1. Ba8CaZn7As8F8 in I-4m2: DFT-PBEsol mean atomic volume 21 Å³/atom
2. triclinic Zr7Ta8ReC16 in P-1, no. 2: DFT-PBEsol mean atomic volume 12 Å³/atom
3. monoclinic Tl2Mg3Cl8 in C2/m, no. 12: r²SCAN+rVV10 mean atomic volume 27 Å³/atom
4. triclinic Tl2Te3O7 in P-1, no. 2: DFT-r2SCAN mean atomic volume 18 Å³/atom
5. cubic CrCoGa2 in Fm-3m, no. 225: DFT-r2SCAN mean atomic volume 13 Å³/atom
6. Ca2Rh3Zn in R-3m: DFT-r2SCAN mean atomic volume 18 Å³/atom
7. RbZn4P3 in P4/mmm: DFT-r2SCAN mean atomic volume 21 Å³/atom [experiment: volume = 20.74 Å³/atom (200 K, diffraction)]
8. tetragonal BaMn2As2 (barium manganese arsenide) in I4/mmm, no. 139: DFT-r2SCAN mean atomic volume 23 Å³/atom
9. orthorhombic Ti3Mo2Si3 in Amm2, no. 38: r²SCAN+rVV10 mean atomic volume 15 Å³/atom
10. orthorhombic Pd2PtCd in Cmmm, no. 65: DFT-r2SCAN mean atomic volume 16 Å³/atom
11. wurtzite MgS in P63mc: HSE06+D3 mean atomic volume 22 Å³/atom [experiment: MgS (Fm-3m): volume = 17.61 Å³/atom (diffraction)]
12. tetragonal AcZnGa3 in I4mm, no. 107: r²SCAN+rVV10 mean atomic volume 21 Å³/atom
13. tetragonal TlCu2Te2 in I4/mmm, no. 139: r²SCAN+rVV10 mean atomic volume 24 Å³/atom
14. Ag2Br3 in R-3c: DFT-r2SCAN mean atomic volume 26 Å³/atom
15. Cu2ZnSiTeS3 in Cm: HSE06+D3 mean atomic volume 19 Å³/atom
16. rhombohedral BiSc7In24S48 in R3, no. 146: r²SCANh mean atomic volume 22 Å³/atom